DFT results

| Crystal | Symmetry | Functional | Bulk modulus B_0 [GPa] | observed |
|---|---|---|---|---|
| Sn2CaBaO6 | Amm2 | rigid-ion Morse (force field) | 141 | - |
| WTiAs2 | Imm2 | PET-OMat-S (machine-learned potential) | 155 | - |
| TaNbN2 | P-6m2 | PBEsol | 351 | - |
| AlGaAsSb | R3m | PET-OMat-S+D3(BJ) (machine-learned potential) | 59 | - |
| BiLa4Sb | Cmmm | SevenNet-l3i5 (machine-learned potential) | 51 | - |
| B2 AlNi | - | PBE | 159 | bulk modulus 158 GPa |
| NaCl-type GaAs | - | SevenNet-0 (machine-learned potential) | 70 | GaAs (cubic, F-43m): bulk modulus 75 GPa |
| WC-type HfN | - | RPBE | 229 | HfN (rock salt, Fm-3m): bulk modulus 306 GPa (from single-crystal elastic constants) |